Simulation summary

HSE06+D3 gives hexagonal CaOHCl (space group P6$_{3}$mc, hexagonal) a calculated least direct gap of 7.05 eV, a density of 2.49 g/cm³ and an energy above competing phases of -63 meV/atom.

DFT-HSE06 gives In2AlSb3 (space group I-4m2) a calculated least direct gap of 0.94 eV.

DFT-HSE06 gives monoclinic WRb$_{2}$O$_{4}$ (space group C2/m, monoclinic) a calculated least direct gap of 6.22 eV, a calculated band gap with spin-orbit coupling of 6.09 eV, a density of 4.72 g/cm³ and an energy above competing phases of -145 meV/atom.

r²SCANh predicts that orthorhombic LaO$_{3}$ (space group Cmcm, orthorhombic) has a calculated least direct gap of 1.42 eV, a calculated band gap with spin-orbit coupling of 1.36 eV, a density of 5.79 g/cm³ and an energy above competing phases of 96 meV/atom.

r²SCAN0 predicts that cubic CaNaP (space group F$\bar{4}$3m, cubic) has a calculated least direct gap of 3.63 eV, a density of 2.02 g/cm³ and an energy above competing phases of -48 meV/atom.

DFT-HSE06 predicts that cubic ZrBa$_{6}$O$_{8}$ (space group Fm$\bar{3}$m, cubic) has a calculated least direct gap of 4.00 eV, a density of 5.58 g/cm³ and an energy above competing phases of 44 meV/atom.

DFT-HSE06 gives hexagonal Ba$_{3}$Te$_{2}$O$_{9}$ (space group P6$_{3}$/mmc, hexagonal) a calculated least direct gap of 4.53 eV.

Measurements on TaScBa2O6 (Fm-3m) find a band gap of 4.66 eV (powder, diffuse reflectance). DFT-HSE06 predicts that cubic double perovskite TaScBa$_{2}$O$_{6}$ has a calculated least direct gap of 4.67 eV.

DFT-HSE06 gives rhombohedral MgSbO$_{3}$ (space group R3, rhombohedral) a calculated least direct gap of 3.15 eV.

DFT-HSE06 predicts that tetragonal Cd$_{2}$HgTe$_{2}$Se (space group I$\bar{4}$m2, tetragonal) has a calculated least direct gap of 0.80 eV.

DFT-HSE06 gives orthorhombic MnSr$_{2}$S$_{3}$ (space group Pnma, orthorhombic) a calculated least direct gap of 2.99 eV and a calculated band gap with spin-orbit coupling of 2.99 eV.

As measured, Tl2Hg3S4 (C2/c) has an optical gap of 2.05 eV (at an unstated temperature). DFT-HSE06 gives Tl2Hg3S4 (space group C2/c) a calculated least direct gap of 2.38 eV and a calculated band gap with spin-orbit coupling of 2.24 eV.

DFT-HSE06 predicts that rhombohedral GaSr$_{2}$SbO$_{6}$ (space group R$\bar{3}$, rhombohedral) has a calculated least direct gap of 3.30 eV.

r²SCAN+U predicts that orthorhombic Ga$_{2}$Fe$_{2}$Sb$_{2}$O$_{9}$ (space group Pbam, orthorhombic) has a calculated least direct gap of 2.17 eV.

HSEsol predicts that tetragonal Y$_{2}$Ge$_{2}$O$_{7}$ has a calculated least direct gap of 5.91 eV, a density of 5.14 g/cm³ and an energy above competing phases of 24 meV/atom.

DFT-HSE06 gives rhombohedral VCe$_{3}$O$_{6}$ (space group R$\bar{3}$, rhombohedral) a calculated least direct gap of 1.42 eV.